Simulation summary

Within PET-MAD-S 1.6 (machine-learned potential), TaTiNbMo<sub>3</sub> (P2<sub>1</sub>/m, monoclinic) is found to have a modulus of rigidity (Hill average) of 64.51 GPa, an aggregate Young's modulus Y (VRH) of 169.7 GPa, a maximum zone-centre phonon frequency ω<sub>max</sub> of the modelled cell of 250.3 1/cm, an energy relative to the P2/m ordering of -1.149 meV per atom, a Poisson's ratio from the Hill-averaged bulk and shear moduli of 0.316 and a longitudinal wave velocity of the polycrystalline aggregate of 4.860 km/s.
Within PET-OMat-S (machine-learned potential), Ta2W3 (I4/mmm) is found to have a modulus of rigidity (Hill average) of 86.73 GPa, an aggregate Young's modulus Y (VRH) of 233.0 GPa, an elastic stiffness coefficient c<sub>11</sub> of 380.4 GPa, an elastic stiffness coefficient c<sub>12</sub> of 185.7 GPa, an elastic stiffness coefficient c<sub>13</sub> of 183.2 GPa and an elastic stiffness coefficient c<sub>33</sub> of 369.6 GPa. In the lab, Ta0.4W0.6 (alloy, Im-3m) shows a Young's modulus of 290 GPa (polycrystal, powder metallurgy, read from smoothed curve).
FeSi (Pm-3m, cubic) was studied in GGA-PBEsol, where its modulus of rigidity (Hill average) equals 124.3 GPa, its aggregate Young's modulus Y (VRH) equals 321.8 GPa, its ΔE (vs. P213 phase) equals 3.05 meV per atom, its Poisson's ratio from the Hill-averaged bulk and shear moduli equals 0.294, its longitudinal wave velocity of the polycrystalline aggregate equals 7.902 km/s and its isotropic aggregate V<sub>S</sub> equals 4.267 km/s. In the lab, FeSi (P213) shows a shear modulus of 116.5 GPa (ultrasonic interferometry with synchrotron X-rays) and a Young's modulus of 312 GPa (polycrystal, 273 K, flexural resonance).
Within SevenNet-l3i5 (machine-learned potential), Cd<sub>6</sub>Au (R-3, rhombohedral) (lattice parameters set to Cd<sub>6</sub>Cu values) is found to have a modulus of rigidity (Hill average) of 10.74 GPa, an aggregate Young's modulus Y (VRH) of 30.57 GPa, an elastic stiffness coefficient c<sub>11</sub> of 110.2 GPa, an elastic stiffness coefficient c<sub>12</sub> of 78.91 GPa, an elastic stiffness coefficient c<sub>13</sub> of 55.33 GPa and an elastic stiffness coefficient c<sub>33</sub> of 60.98 GPa.